{"compound": "rhombohedral GaS (gallium sulfide)", "space_group": "R3m", "system": "ultrathin sheet, number of layers: 1", "method": "PBE+D3(BJ)", "electron affinity [eV]": 3.7}
{"compound": "α-quartz GeO₂", "system": "(0001) surface, 13.3 Å thin film", "method": "HSE06", "electron affinity [eV]": 4.5}
{"compound": "rhombohedral ordered In₀.₆Al₀.₄P₀.₂As₀.₈", "space_group": "R3m", "system": "(112̄0) surface, 8.4 Å thin film", "method": "SCAN", "electron affinity [eV]": 3.9}
{"compound": "HfO2", "space_group": "Pca21", "system": "(100) surface, 5.2 Å film", "method": "r2SCAN", "electron affinity [eV]": 3.2, "observed": "HfO2 (phase not stated): electron affinity 2.5 eV"}
{"compound": "Sc₃BiSe₂Te₂S₂", "system": "ultrathin sheet", "method": "PBE+SOC", "remark": "doubtful", "electron affinity [eV]": 5.1}
{"compound": "cubic LuN (lutetium nitride)", "space_group": "Fm3̄m", "system": "(001) surface, 9.4 Å thin film", "method": "PBE", "electron affinity [eV]": 3.0}
{"compound": "Janus SnSSe", "space_group": "P3m1", "system": "ultrathin sheet, number of layers: 1", "method": "HSEsol", "remark": "doubtful", "electron affinity [eV]": 5.3}
{"compound": "HfZrTiSe₆ (hafnium zirconium titanium selenide)", "system": "ultrathin sheet", "method": "PBE", "electron affinity [eV]": 5.2}
{"compound": "orthorhombic ordered Sn₀.₅Ge₀.₅O₂", "space_group": "Pmn2₁", "system": "(100) surface, 9.3 Å thin film", "method": "PBE", "electron affinity [eV]": 6.3}
{"compound": "ordered In₀.₅Ga₀.₅S", "system": "ultrathin sheet", "method": "r2SCAN", "remark": "doubtful", "electron affinity [eV]": 4.2}
{"compound": "InSb (indium antimonide)", "system": "(110) surface, 9.4 Å thin film", "method": "r²SCAN+rVV10", "electron affinity [eV]": 3.9, "observed": "electron affinity 4.59 eV (single crystal, (110) face, photoelectric threshold minus gap)"}
{"compound": "InBAlAs3", "space_group": "Imm2", "system": "(100) surface, 3.8 Å film", "method": "revPBE+D3(BJ)", "electron affinity [eV]": 3.8}
{"compound": "WZ InAs", "system": "(101̄0) surface, 11.3 Å thin film", "method": "PBE", "electron affinity [eV]": 4.3, "observed": "InAs (F-43m): electron affinity 4.9 eV"}
{"compound": "tetragonal ordered Sc₀.₅In₀.₅N", "space_group": "P4/mmm", "system": "(110) surface, 9.1 Å thin film", "method": "PBE0", "electron affinity [eV]": 2.9}
{"compound": "monoclinic Hf₂S₃O", "space_group": "P2₁", "system": "(001) surface, 19.7 Å thin film", "method": "HSE06@PBE", "electron affinity [eV]": 3.3}
{"compound": "ZrSSe", "space_group": "P3m1", "system": "sheet, 1 layer", "method": "LDA", "remark": "doubtful", "electron affinity [eV]": 5.4}
{"compound": "tetragonal YLuN₂ (yttrium lutetium nitride)", "space_group": "P4/mmm", "system": "(110) surface, 7.1 Å thin film", "method": "LAK", "electron affinity [eV]": 2.5}
{"compound": "GaP (gallium phosphide)", "system": "(110) surface, 3.9 Å thin film", "method": "LDA", "electron affinity [eV]": 4.0, "observed": "electron affinity 3.45 eV (single crystal, (110) face, cleaved surface, approximate preliminary value, photoemission)"}
{"compound": "monoclinic MgV₂O₆ (magnesium vanadium oxide)", "space_group": "C2/m", "system": "(110) surface, 9.8 Å thin film", "method": "PBE", "electron affinity [eV]": 4.9}
{"compound": "monoclinic ordered Sn₀.₅Ge₀.₅S₀.₅Se₀.₅", "space_group": "Pm", "system": "ultrathin sheet, number of layers: 1", "method": "rVV10", "remark": "doubtful", "electron affinity [eV]": 3.2}
{"compound": "CaMg₂I₆ (calcium magnesium iodide)", "system": "neutral I monovacancy (next to 3 Mg) in a sheet, supercell size: 27 atoms", "method": "PBEsol", "electron affinity [eV]": 3.4}
{"compound": "galena (PbS)", "space_group": "Fm-3m", "system": "(110) surface, 8.5 Å film", "method": "LDA", "electron affinity [eV]": 3.6, "observed": "PbS (Fm-3m): electron affinity 4.6 eV (300 K)"}
{"compound": "trigonal In₃P₂Sb", "space_group": "P3m1", "system": "(112̄0) surface, 8.7 Å thin film", "method": "HSE06", "electron affinity [eV]": 3.8}
{"compound": "orthorhombic RbO (rubidium oxide)", "space_group": "Immm", "system": "(100) surface, 12.5 Å thin film", "method": "LAK", "electron affinity [eV]": 0.7}
{"compound": "monoclinic ZnP₂O₆", "space_group": "C2/c", "system": "(001) surface, 9.5 Å thin film", "method": "PBE", "electron affinity [eV]": 4.8}
{"compound": "Mo₃S₄Se₂", "system": "ultrathin sheet", "method": "PBE", "remark": "doubtful", "electron affinity [eV]": 4.2}
{"compound": "trigonal WSSe", "space_group": "P3̄m1", "system": "ultrathin sheet, number of layers: 1", "method": "PBE+D3(BJ)", "remark": "doubtful", "electron affinity [eV]": 3.2}
{"compound": "trigonal ordered In₀.₅Al₀.₅As", "space_group": "P3m1", "system": "(112̄0) surface, 6.2 Å thin film", "method": "r2SCAN", "electron affinity [eV]": 4.3}
{"compound": "Ge2SSe", "space_group": "Pmc21", "system": "sheet, 1 layer", "method": "HSE06@PBE", "electron affinity [eV]": 3.1}
{"compound": "ordered Hf₀.₅Zr₀.₅STe₀.₅Se₀.₅", "system": "ultrathin sheet", "method": "HSE06", "electron affinity [eV]": 5.0}
{"compound": "orthorhombic Ta₂O₅ (tantalum oxide)", "space_group": "Cmmm", "system": "(010) surface, 19.5 Å thin film", "method": "PBE", "electron affinity [eV]": 4.6, "observed": "Ta2O5 (phase not stated): electron affinity 3.2 eV"}
{"compound": "In4NP2As", "space_group": "R3m", "system": "(11-20) surface, 10.1 Å film", "method": "PBEsol", "electron affinity [eV]": 4.6}